Calculated properties

* rhombohedral MnFe3 in R-3m: MEAM (force field) polycrystalline shear modulus in the Voigt-Reuss-Hill approximation 80.08 GPa, Hill-averaged Young's modulus 206.8 GPa, elastic stiffness c11 296.2 GPa, elastic stiffness c12 109.2 GPa, elastic stiffness c13 88.06 GPa, elastic stiffness c33 322.6 GPa
* 1T-HfSe2 in P-3m1: HSE06@PBE calculated band-gap energy 1.0 eV; vs experiment: band gap = 1.1 eV
* Mg2SnTiO6 in P4/mmm: GGA-PBE V/N 12 Å³ per atom
* cubic SnHf5N8 in F-43m: GGA-PBE CBM effective mass 0.37 m₀
* antiperovskite Fe3AlC, under uniaxial strain of -0.75% in the [001] direction: PET-OMat-S (machine-learned potential) V/N 10 Å³ per atom
* tetragonal Sr2TaPbO6 in P4/mmm, under 5 GPa: PET-OMAD-S (machine-learned potential) V/N 14 Å³ per atom
* tetragonal HZO in P-4m2, under 9 GPa: GW (G0W0 from PBE) calculated band-gap energy 5.9 eV
* monoclinic VPd3Ni2SiGe2 in Pm, (001)-plane biaxial strain: +2.4%: SevenNet-0 (machine-learned potential) strain energy E_s 6.791 meV atom⁻¹, average in-plane normal stress (+ tensile, − compressive) 3.200 GPa
* monoclinic Pt2Pd2GeSi3 in Pm: PET-OMAD-S (machine-learned potential) E_form -0.6 eV/atom
* orthorhombic Ca2BiNbO6 in Pmm2: GGA-PBEsol V/N 16 Å³ per atom
* rhombohedral PtCu6 in R-3m, (0001)-plane biaxial strain: -3%: r²SCAN (remark: doubtful: two programs disagree under PBEsol) strain energy E_s 26.42 meV atom⁻¹
* L10 CoPt in P4/mmm, spins alternating (001) planes: DFT-LDA magnetization M 0.0 μ_B/atom; vs experiment: CoPt (P4/mmm): net moment = 1.2 μB/atom
* rhombohedral Al2PAs in R3m, (0001)-plane biaxial strain: +1%: GGA-PBEsol strain energy E_s 2.223 meV atom⁻¹, average in-plane normal stress (+ tensile, − compressive) 1.671 GPa
* monoclinic lithium metavanadate in C2/c, under uniaxial strain of -1.5% in the [001] direction: GGA-PBEsol strain energy E_s 0.727 meV atom⁻¹, uniaxial stress (tension positive) -1.222 GPa
* open-framework silicon (Si24) in Cmcm, under 6 GPa: GGA-PBE longest Si–X distance (X = first-shell neighbor) 2.356 angstrom, volumetric strain -6.557 %
* orthorhombic SrBiO2Cl in Cmcm: DFT-LDA crystallographic density D_x 6.491 g/cc, average nearest-neighbor distance 2.428 angstrom, unit cell dimension a 5.615 angstrom, lattice parameter b 12.00 angstrom, unit-cell edge length c 5.528 angstrom, mean distance d_avg of the 4 nearest atoms from the Sr site 2.427 angstrom; vs experiment: a = 5.711, b = 12.408, c = 5.589 Å (powder X-ray diffraction, on the paper's own axes)
* DyCr6In2Sn4 in Cmmm: GGA-PBE E_form 0.1 eV/atom
* monoclinic sodium plumbite in C2/c: HSE03 calculated band-gap energy 2.6 eV
* zirconium(IV) sulfide, sheet, uniaxial strain ε_xx = -1.5%, x ∥ shortest lattice vector: GFN1-xTB (tight binding) (remark: without LO-TO splitting) top zone-centre optical mode 288 cm^-1
* hexagonal Ti6GaPb in P-6m2, under uniaxial strain of +3% in the [11-20] direction: GGA-PBE unit-cell edge length c 4.718 angstrom, crystallographic density D_x 6.611 g/cc, average nearest-neighbor distance 2.857 angstrom, shortest bond length from Pb to its first coordination sphere 2.892 angstrom, longest Pb–X distance (X = first-shell neighbor) 3.017 angstrom, mean lateral strain ε_lat -1.140 %
* Ru2Ni2SiGe in P3m1: PET-OMat-S (machine-learned potential) softest optical mode frequency at q = 0 (negative if unstable) 137.3 cm^-1
* B2 AuZn: r²SCAN V/N 16 Å³ per atom; vs experiment: volume = 16.23 Å³/atom (diffraction)
* orthorhombic Ti3VSi8 in Amm2: DFT-LDA E_form -0.6 eV/atom
* HgZnCl4, sheet, uniaxial ΔL/L_0 = +3% along the in-plane direction orthogonal to a shortest lattice vector: PBE+D3 electron affinity (EA) 5.0 eV
* Ba4CrRe2O12 in R-3m: PBE+U largest local spin magnetic moment μ_spin 2.820 μB
* orthorhombic TaVO4 in Pmn21: GGA-PBEsol (remark: doubtful) largest local spin magnetic moment μ_spin 1.329 μB
* gallium(II) telluride, sheet, in the GaSe lattice: PW91 CBM effective mass 0.27 m₀
* hexagonal Pt4GeSi in P-6m2: SevenNet-0 (machine-learned potential) (remark: doubtful: it relaxed to a cell whose proportions differ from the given one's by over 8%) softest optical mode frequency at q = 0 (negative if unstable) -158.8 cm^-1
* BaCaHf2O6 in P4/mmm: r²SCAN calculated lowest direct band-gap energy E_dir 4.511 eV
* NbCoTe2, sheet, in-plane strain: +2%, biaxial: GGA-PBEsol softest optical mode frequency at q = 0 (negative if unstable) 27.92 cm^-1
* cubic calcium hydride in Fm-3m: GGA-PBEsol relative energy vs. the Pnma polymorph 46.23 meV atom⁻¹
* orthorhombic VW in Cmmm: WC average DOS within approximately ±0.2 eV of the Fermi level 0.912 states/eV per atom, average electron speed at the Fermi level 4.894 10⁵ m/s